Computed values

| formula | symmetry | system | theory | remark | result | experimental value |
|---|---|---|---|---|---|---|
| WC-type NbN | P-6m2 | - | PET-OMat-S (machine-learned potential) | - | V/N 11.1 Å³/atom | volume 10.44 Å³/atom (diffraction) |
| Hg2ZnS2Se | P3m1, #156 | (11-20)-oriented surface, 8.3 Å thin film | Stillinger-Weber (force field) | - | surface formation energy 0.69 J/m^2 | - |
| silicon diselenide (SiSe2) | Fdd2, #43 | - | LAK | doubtful: it includes the strain energy of another functional's geometry | enthalpy of formation -0.42 eV per atom | SiSe2 (phase not stated): formation enthalpy -177.6 kJ/mol (single crystal, 298.15 K, fluorine combustion calorimetry) |
| titania (TiO2) | P3_121, #152 | (10-11)-oriented surface, 3.9 Å thin film | DFT-PBE | doubtful: it includes the strain energy of another functional's geometry | surface formation energy 0.50 J/m^2 | TiO2 (rutile, P42/mnm): mean surface energy 2.2 J/m² (calorimetry) |
| alpha-quartz silicon dioxide | - | - | MACE-MPA-0+D3(BJ) (machine-learned potential) | - | enthalpy of formation -3.00 eV per atom | formation enthalpy -911.5 kJ/mol (low-temperature quartz, 298 K) |
| AgCuAs2Te2 | Pmn21 | P substituting for Te (next to 3 Ag and 1 As), 1 in 8 | AM05 | doubtful: it includes the strain energy of another functional's geometry | substitution energy E_sub 0.15 eV | - |
| ZnSiPAs | R3m, #160 | (11-20)-oriented surface, 5.8 Å thin film | DFT-PBEsol | - | ionization potential (IP) 5.02 eV | - |
| NbS2 | - | sheet | DFT-PBEsol | - | E_vac − EF 6.11 eV | - |